DFT results

With GFN1-xTB (tight binding), we obtain for SnSi5 in No. 44 (at 1.5 GPa) (remark: without LO-TO splitting) an ω_max(Γ) of 493 cm⁻¹. Calculations on CsRbBr2 in No. 166 with PBE yield a bulk modulus of 11 GPa. Calculations on hexagonal Laves phase TaCr2 (-1.2% biaxial strain in the (11-20) plane) with PBE yield an atomic volume of 13.7 Å^3/atom. Experiment gives unstrained TaCr2 (P63/mmc) a volume of 14.11 Å³/atom (diffraction). With LDA, we obtain for Ge3Si5 in No. 156 a theoretical VBM–CBM gap of 0.35 eV. Calculations on MgZnO2 in No. 156 (+1.5% uniaxial strain along [0001], other dimensions held) with rigid-ion Morse (force field) yield an energy relative to the unstrained structure of 1.259 meV/atom and a σ (uniaxial, tension positive) of 2.274 GPa. With LDA, we obtain for InGaAl2O6 in No. 8 an effective mass of electrons of 0.27 m₀. Calculations on a two-dimensional structure of SnS2 with PBEsol yield an E_vac − E_CBM of 5.23 eV. Calculations on CoSbS in No. 198 with PW91 yield an effective mass of electrons of 6.51 m₀.